## L10 NiPt (space group P4/mmm)
PET-OMat-S (machine-learned potential) results
volume per atom: 13.3 A^3/atom

## rhombohedral Mo₂N₅V₃ (space group R-3m, #166), same cell size and shape as Ti₃Mo₂N₅
DFT (PBEsol) results
density of electronic states g(E) within roughly 0.2 eV on either side of the Fermi level: 0.796 states/eV per atom
spin polarization P close to the Fermi level: 14.81 %
max. atomic spin moment ms: 0.886 Bohr magnetons

## tetragonal GeSc₂Se₂Te₂ (space group I-4m2, #119)
SCAN results
electron effective mass m*: 0.38 m_e

## monoclinic CdMg₃O₆Zn₂ (space group Cm, #8), -1.5% uniaxial deformation along [010]
DFT (PBEsol) results
remark: doubtful: the differences between the cells may be largely numerical noise or rounding
electron effective mass m*: 0.25 m_e

## CrMoO₆, two-dimensional (2D) nanosheet, in-plane εxx = εyy = +0.5%
HSE06 hybrid DFT results
calculated bandgap energy: 2.49 eV

## monoclinic As₂Te₃ (arsenic telluride) (space group C2/m, #12)
MACE-MPA-0+D3(BJ) (machine-learned potential) results
volume per atom: 28.2 A^3/atom
measured: volume = 28.35 Å³/atom (300 K, diffraction)

## tetragonal MoO₆W (space group P4cc, #103), +1.5% uniaxial deformation along [001], cell otherwise fixed
DFT (PBEsol) results
calculated bandgap energy: 0.77 eV

## Cu2O (space group Pn-3m)
PET-OMAD-S (machine-learned potential) results
remark: without LO-TO splitting
highest phonon wavenumber at q = 0 (without LO–TO splitting): 653 cm-1
measured: highest zone-centre phonon = 79 meV (Γ4- (Γ15-) mode)